DFT results

- Sc₂BiO₂ [I4/mmm]: r²SCAN optical transmission window width above the lowest-energy plasmon 0.00 eV, photon-energy span of the hyperbolic band 1.45 eV, C* (CIE L*C*h) 6, lightness index L* 64, a* (CIE 1976 L*a*b*) -6, b* color value (+ yellow, − blue) 0.0
- NbZr₃O [Pm3̄m]: r²SCAN heat of formation -1.1 eV per atom
- Hf₃CaN₄ [Pm3̄m]: r²SCAN computed bandgap 0.0 eV
- Ag2TcCl6 [R-3]: HSE06 (remark: without spin-orbit coupling) smallest HSE06 direct gap between the first and second conduction bands near the band edge (up to 5 eV) 0.07 eV, mean intralayer effective mass of electrons with the HSE06 hybrid functional 3.17 m_0
- Sc3IrC4 [C2/m]: G0W0@r2SCAN excited-electron lifetime at 2 eV from one-shot GW 7.5 fs, G₀W₀ IMFP for 2 eV electrons 2.04 nm, G₀W₀ IMFP for 5 eV electrons 0.4 nm, inelastic lifetime τ of 2 eV holes in the G0W0 approximation 5.8 fs, hot-hole inelastic mean free path λh at 2 eV from one-shot GW 1.9 nm
- ordered Mg₀.₆Hg₀.₄Se [I4̄m2]: HSE06 computed bandgap 1.4 eV
- Mo₂LaO₆ [P2₁]: r2SCAN+U theoretical density 5.64 g cm⁻³, energy relative to the most stable decomposition products 71 meV per atom
- Sm3NiSi2 [Pnma]: r²SCAN heat of formation -0.8 eV per atom
- V₃CaO₈ [P1̄]: r2SCAN+U total magnetic moment per atom 0.0 Bohr magnetons per atom
- icosahedral boron arsenide (B₆As): HSE06 computed direct gap Eg^dir 3.55 eV [measured: B6As (R-3m): smallest direct gap 3.46 eV (film, room-temperature spectroscopic ellipsometry)]
- Zr₇O₁₁N₂ [P1]: G0W0@r2SCAN (with r2SCAN's spin-orbit coupling added) computed lowest direct energy gap at the G0W0 level including spin–orbit interaction 4.90 eV, computed direct QP gap minus fundamental QP gap (G_0W_0, SOC included) 0.04 eV
- CuPt-ordered In₀.₅Ga₀.₅P: HSE06 computed bandgap 1.5 eV [measured: band gap 1.8 eV (CuPt-ordered, 298 K, approximate, spontaneously ordered sample)]
- CdCu₂PbTe₃S [Cm]: r2SCAN+rVV10 shear elastic modulus 17 GPa, Young modulus 45 GPa
- ScSbTe [Pnma]: r2SCAN+rVV10 B0 69 GPa
- LaGaTiO5 [Pbam], temperature: 300: Boltzmann equation in PET-MAD, on a structure that the potential relaxed and DFT didn't mean LTC at 300 K (phonon Boltzmann equation, machine-learned force field) 5.94 W/(m K), lattice thermal conductivity along the most conductive direction at 300 K from the Boltzmann transport equation with a machine-learned potential 6.22 W/(m K), κL along the lowest-κ direction at 300 K (MLIP, BTE) 5.61 W/(m K), lattice thermal conductivity anisotropy ratio κ_max/κ_min at 300 K (BTE, machine-learned potential) 1.11, κL,avg (300 K, isotopically pure, BTE, MLIP) 5.95 W/(m K), phonon ⟨Γ/ω⟩ at 300 K (MLIP, BTE) 2.03 %
- BiAg₂O₃ [Pnn2]: r²SCAN cell volume per atom 15 Å³ per atom [measured: volume 15.10 Å³/atom (diffraction)]
- Ba3Fe2TeO9 [P63mc]: r2SCAN+U heat of formation -2.3 eV per atom
- CoGeS [Pbca]: r²SCAN B0 134 GPa
- Al₈Mn₂Li [P2₁/c], gap: HSE06, wavelength: 248, period: 100, width: 30, height: 150: Meep, on r2SCAN wire-grid extinction ratio (ER) at λ = 248 nm 24.7 dB, WGP transmittance at 248 nm 57 %
- ordered BaZr₀.₁₂₅Ti₀.₈₇₅O₃ [I4mm]: r2SCANh cell volume per atom 13 Å³ per atom
- ordered CdSn₀.₅Si₀.₅P₂ [I4̄], temperature: 300, mass of: Si, mass: 72.6: Boltzmann equation in r2SCAN+rVV10, with Si's mass set to 72.6 average lattice thermal conductivity at 300 K (BTE, r2SCAN) with the atomic mass of one element changed 13.48 W/(m K), largest eigenvalue of κ_lat (r2SCAN, phonon BTE, T = 300 K, one element's mass altered) 14.06 W/(m K), lowest directional κL at 300 K (r2SCAN, phonon BTE, mass of one element altered) 12.32 W/(m K), r2SCAN-BTE phonon thermal conductivity anisotropy factor (highest/lowest direction) at 300 K after changing the atomic mass of one element 1.14, isotopically pure average lattice thermal conductivity at 300 K (r2SCAN, BTE, one element's mass changed) 14.02 W/(m K), average phonon linewidth-to-frequency ratio at 300 K from the r2SCAN Boltzmann transport equation with the mass of one element modified 0.60 %
- VNbO₄ [C2/m]: r2SCAN+U theoretical density 4.47 g cm⁻³, energy relative to the most stable decomposition products 34 meV per atom
- zinc-blende ZnTe: PBEsol, with HSE06's band energies share of electron resistivity from LA and TA phonon scattering (nearest 5%) 5 %, electron transport relaxation time τe 89 fs, electron mobility μe along the most favorable axis, from full electron–phonon matrix elements 1300 cm2/V·s, magnitude of the Seebeck coefficient at an electron concentration of 10¹⁸ cm⁻³ in that model 200 μV K⁻¹, m*_DOS (electrons, HSE06 bands) 0.12 m_0, acoustic-phonon share of the inverse hole mobility 1/μh (nearest 5%) 10 %
- SnHfSc [P4/nmm]: r²SCAN theoretical density 8.13 g cm⁻³, energy relative to the most stable decomposition products 6 meV per atom, atomisation energy per atom 5.11 eV per atom, electronic DOS g(EF) 0.52 per eV per atom
- scandium carbodiimide (Sc₂(CN₂)₃) [R3̄c]: r²SCAN r2SCAN energy gap over the average conduction-band effective mass 1.74 eV/mₑ
- GaBa₃N₃ [P6₃/m]: strained cells' stresses (r2SCAN) longitudinal modulus used as AMSET input 74 GPa
- MoZn₃N₄ [Pmn2₁]: MPB, on r2SCAN with the gap of HSE06 minimum center-to-center spacing of two waveguides at a wavelength of 532 nm 508 nm
- Sr₂LiGe [R3m]: rev-vdW-DF2 (remark: the magnetic order is undecided) max. atomic moment 0.04 μ_B, μ0M 0.04 T, magnitude of the spin polarization at the Fermi level 45 %
- BiSb₃Te₆ [R3m]: r²SCAN λ (r2SCAN, electron doping of 0.05 e/atom) 0.81, ω_log (r2SCAN, electron doping of 0.05 e/atom) 7.5 meV, anisotropic Tc at a doping of 0.05 electrons per atom (r2SCAN) 4.2 K, Tc at 0.05 e/atom electron doping (r2SCAN) 4.1 K
- Sc3SeS2 [P63/mmc], (20-21) surface: r²SCAN surface energy γ 0.9 J/m^2
- monoclinic gadolinium molybdate: Boltzmann equation in r2SCAN+U mode-averaged phonon linewidth normalized by frequency at 300 K in r2SCAN with a Hubbard U correction 4.5 %
- Bi2MgSnO6 [R3]: Boltzmann equation in the hybrid HSE06 coherence (tunnelling) conductivity normalised to total κL at 300 K (HSE06 + BTE) 10.18 %, lattice thermal conductivity anisotropy ratio κ_max/κ_min at 300 K (BTE, HSE06) 1.02, min. principal κL (300 K, BTE, HSE06) 3.74 W/(m K), average phonon linewidth as a percentage of frequency at 300 K from a BTE calculation at the HSE06 level 3.65 %, average lattice thermal conductivity at 300 K (HSE06) 3.76 W/(m K)